[r2SCAN+rVV10] C10H10OS (P-1): volume = 9.8 Å³ per atom [expt.: volume = 10.63 Å³/atom (293 K, diffraction)]
[r²SCAN] Hf4Ta2Zn3C3 (C2/c): volume = 15.5 Å³ per atom
[r²SCAN] ZrTaAl (Imma, orthorhombic): volume = 19.2 Å³ per atom
[r2SCAN+rVV10] CsLiPuS3 (P21/m, monoclinic): volume = 27.9 Å³ per atom
[r²SCAN] SrBi2O3(TeO3) (R3, rhombohedral): volume = 17.5 Å³ per atom
[r²SCAN] Zr2Rh2In3 (C2/m, monoclinic): volume = 19.9 Å³ per atom
[r²SCAN] LuPd2Si (Pnma): volume = 16.9 Å³ per atom
[r²SCAN] La2Pt9Ga (Cmmm): volume = 18.6 Å³ per atom
[r²SCAN] Sc2CoB6 (Pbam, orthorhombic): volume = 9.1 Å³ per atom
[r²SCAN] AcBeThN3 (P21/m, monoclinic): volume = 16.1 Å³ per atom
[r2SCAN+rVV10] TlTmSe2 (R-3m, rhombohedral): volume = 27.7 Å³ per atom
[r²SCAN] Sc3RuCu2 (Cmmm): volume = 16.8 Å³ per atom
[r2SCAN+rVV10] Ag4Ge2Te5 (R-3m, rhombohedral): volume = 26.9 Å³ per atom
[r2SCAN+rVV10] Cs2NaCuCl6 (Fm-3m, cubic): volume = 26.5 Å³ per atom
[r2SCAN+rVV10] Pr2Ni2I (Cmcm): volume = 24.9 Å³ per atom
[r²SCAN] CaMnCuAs2 (I-4m2, tetragonal): volume = 19.2 Å³ per atom
[r²SCAN] NiMn2Se4 (Fd-3m, cubic): volume = 20.0 Å³ per atom
[r2SCAN+U+rVV10] NaScVBr6 (P-31c, trigonal): volume = 27.9 Å³ per atom
[r²SCAN] Sc3Ru3Ge2As (P-62m): volume = 16.2 Å³ per atom
[r²SCAN] Ca8CuZn2 (C2/m, monoclinic): volume = 31.4 Å³ per atom
[r2SCAN+U] Cs2AgCeI6 (Fm-3m): volume = 46.4 Å³ per atom
[r²SCAN] Hf5NbMn6 (Immm): volume = 17.7 Å³ per atom
[r2SCAN+rVV10] C26H34O8 (P1, triclinic): volume = 8.3 Å³ per atom
[r2SCAN+U] CaV3O8 (C2/m, monoclinic): volume = 13.3 Å³ per atom